Calculated properties

Task: estimate the r2SCAN meta-GGA result for the (1 2 1) BaMg5Al2 surface [Immm, No. 71].
Answer: E_surf 0.74 J m-2

Task: estimate the r2SCAN meta-GGA result for AgZn2AlTe4 [I-42m, No. 121].
Answer: orientationally averaged coefficient of linear thermal expansion α_L at 300 K from fully quasiharmonic r²SCAN calculations 9.1 ppm/°C and proportion of the positive part of the thermal expansion coefficient α at 300 K cancelled by phonons with Grüneisen parameter γ < 0, from the r2SCAN functional 14 %

Task: estimate the r2SCAN meta-GGA result for HfTi3C4 [Pm-3m].
Answer: volume 10.8 Å³/atom

Task: estimate the r2SCAN meta-GGA result for RbMn2Se4 [P2/m, No. 10].
Answer: G 10 GPa and elastic modulus 28 GPa

Q: What does HSE06 hybrid DFT give for Gd6WO12 [R-3, No. 148]?
A: The calculated minimum vertical gap between the valence and conduction bands is 4.62 eV, the density is 8.18 g cm⁻³ and the decomposition energy (negative if stable) is -15 meV atom⁻¹.

Q: What does r2SCAN meta-GGA give for BaAu3Bi3 [P6_3/m, No. 176]?
A: The maximum zone-center phonon frequency without the nonanalytic correction is 109 cm⁻¹, the lowest optical phonon frequency is 18 cm⁻¹ and the frequency of Ba vibrating in phase with its periodic images is 88.6 cm⁻¹.

Task: estimate the r2SCAN meta-GGA result for Ag2ZnGeTeS3 [Cm, No. 8].
Answer: density 5.13 g cm⁻³, decomposition energy (negative if stable) 65 meV atom⁻¹ and cohesive energy 3.15 eV per atom

Task: estimate the r²SCAN+rVV10 result for Al2CS [P-3m1, No. 164].
Answer: formation energy per atom -0.73 eV per atom

Task: estimate the HSE06 hybrid DFT result for PbGa2Te2Se2 [Cccm, No. 66].
Answer: calculated energy gap 1.81 eV

Q: What does linear response in r²SCAN give for BiThTe [P4/nmm, No. 129]?
A: The EPC constant λ calculated with r2SCAN is 0.33.

Task: estimate the r2SCAN meta-GGA result for the (2 2 1) Y3Mg5 surface [Cmmm, No. 65].
Answer: work function φ 3.56 eV

Q: What does DFT-LDA give for the (0001) antimony telluride surface [R-3m, No. 166]?
A: The valence band maximum below the vacuum level is 5.01 eV.

Q: What does HSEsol give for YVO3 [Pnma, No. 62]?
A: The calculated energy gap is 2.46 eV.
When YVO3 (Pnma) is measured, the band gap is 1.7 eV (perovskite, single crystal, RIXS at O K edge).

Q: What does r2SCAN meta-GGA give for CaTi3N4 [R-3m, No. 166]?
A: The volume is 10.4 Å³/atom.

Task: estimate the r²SCAN+rVV10 result for ZrSnSe4 [Imm2, No. 44].
Answer: lattice thermal conductivity along the most conductive direction at 300 K (BTE, r2SCAN) 5.25 W m-1 K-1

Q: What does Boltzmann equation in r²SCAN, with Al's mass set to 69.7 give for Ba5Al6O14 [Cmc2_1, No. 36] (temperature: 300, mass of: Al, mass: 69.7)?
A: The directionally averaged κ_L at 300 K from the r2SCAN phonon BTE with one element's mass altered is 2.76 W m-1 K-1, the r2SCAN Boltzmann-transport lattice thermal conductivity κ_l along the best-conducting direction at 300 K after mass substitution on one element is 3.06 W m-1 K-1, the lowest directional κ_L at 300 K (r2SCAN, phonon BTE, mass of one element altered) is 2.55 W m-1 K-1, the lattice thermal conductivity anisotropy κ_max/κ_min at 300 K with one element's mass changed (BTE, r2SCAN) is 1.20, the r2SCAN BTE isotope-pure κ_ph at T = 300 K, averaged over directions, with one element assigned a different mass is 2.77 W m-1 K-1 and the mean phonon Γ/ω at 300 K (r2SCAN BTE, atomic mass of one species altered) is 1.73 %.